First-principles data

formula; space group; case; functional; remark; result; experimental value
trigonal ReS2Se2W; No. 156; -; PBE+D3(BJ); -; volume 18 Å³ per atom; -
berndtite (S2Sn); No. 164; -2.4% equibiaxial strain in (0001); hybrid DFT (HSE06); -; theoretical band gap 2.2 eV; unstrained S2Sn (hexagonal, P-3m1): band gap = 2.22 eV (300 K)
tetragonal Ca3HfO7Ti; No. 107; -; MACE-MPA-0 (machine-learned potential); -; lowest optical phonon at the zone centre (negative if imaginary) -144.9 cm⁻¹; -
cubic AgBiLi2; No. 225; -; DFT (LDA); -; volume 17 Å³ per atom; AgBiLi2 (F-43m): volume = 19.10 Å³/atom (diffraction)
cubic ordered Ge2.5Si0.5N4; No. 216; -2% equibiaxial strain in (001); HSE06@PBE; -; theoretical smallest direct gap 2.917 eV; -
CuZn3Sn2; Pmm2; +0.5% biaxial strain in the (100) plane; DFT-PBEsol; -; "density of states within about 0.2 eV of the Fermi level 0.316 states/eV per atom; mean in-plane stress, positive in tension 0.650 GPa"; -
InGaBi2; P-4m2; -; DFT (LDA); without LO-TO splitting; highest zone-center phonon frequency 179 cm⁻¹; -
TaSi3C4; P3m1; -; DFT-PBEsol; -; density of states within about 0.4 eV of the Fermi level 0.156 states/eV per atom; -
trigonal AsGa3PSb; No. 156; -0.75% equibiaxial strain in (0001); DFT-PBEsol; -; volume 23 Å³ per atom; -
hexagonal C7Ge; No. 187; in the SiC7 lattice; PBE+D3(BJ); -; density of states within about 0.2 eV of the Fermi level 0.053 states/eV per atom; -
monoclinic CoNiO4Pd2; No. 10; -1.5% uniaxial deformation along [001]; DFT-PBEsol; -; "longest distance from Pd to its first shell of neighbours 1.965 Å; mean transverse strain 0.598 %"; -
monoclinic ordered Ge1.5Si1.5N4; No. 6; +0.75% equibiaxial strain in (001); MACE-MPA-0 (machine-learned potential); -; volume 12 Å³ per atom; -
zinc-blende GaP; No. 216; -; GW (G0W0@PBE); -; theoretical smallest direct gap 2.683 eV; smallest direct gap = 2.76 eV (300 K)
trigonal AlGaInP3; No. 156; -; DFT (LDA); -; bulk modulus 82 GPa; -
rhombohedral ordered GeSc2Se1.5Te2.5; No. 160; -; rev-vdW-DF2; -; "density 5.306 g/cm³; mean distance to the nearest neighbour 2.774 Å; lattice constant a 3.973 Å; lattice constant c 82.44 Å; mean distance from the Sc site to its 6 nearest neighbours 2.849 Å"; -
orthorhombic N4SiZr2; No. 74; -; DFT-PBE; -; mean electron effective mass 0.36 electron masses; -
NbW2MoS8; P-6m2; -; GFN1-xTB (tight binding); -; bulk modulus 58 GPa; -
orthorhombic ordered ZnS0.5Se0.5; No. 46; -; DFT-PBEsol; doubtful: it includes the strain energy of another functional's geometry; energy relative to the R3m order -1.267 meV/atom; -
Mn6ZnInC2; P4/mmm; -; WC; -; "density of states within about 0.2 eV of the Fermi level 0.955 states/eV per atom; spin polarisation near the Fermi level -42.24 %; largest spin moment on one atom 1.728 μB"; -
orthorhombic CrO4V; No. 65; -2% uniaxial deformation along [001]; DFT-PBE; -; volume 10 Å³ per atom; unstrained CrO4V (Cmcm): volume = 11.38 Å³/atom (diffraction)
rhombohedral Ni5Pd; No. 155; FM ordering; DFT-PBEsol; doubtful: the average over energy may be far from the value at the Fermi level itself, and can even change the other way; density of states within about 0.4 eV of the Fermi level 1.655 states/eV per atom; -
WZ InP; -; -; r2SCAN+D3(BJ); -; theoretical band gap 1.2 eV; InP (P63mc): band gap = 1.42 eV (nanostructure, 300 K, photoluminescence)
MoSi2-type Al2Os; -; +0.8% equibiaxial strain in (001); DFT-PBE; -; strain normal to the (001) plane -0.523 %; -
monoclinic MgO3Zn2; No. 12; -0.8% uniaxial deformation along [100]; DFT (LDA); -; "energy relative to the unstrained cell 0.448 meV/atom; uniaxial stress, positive in tension -1.924 GPa"; -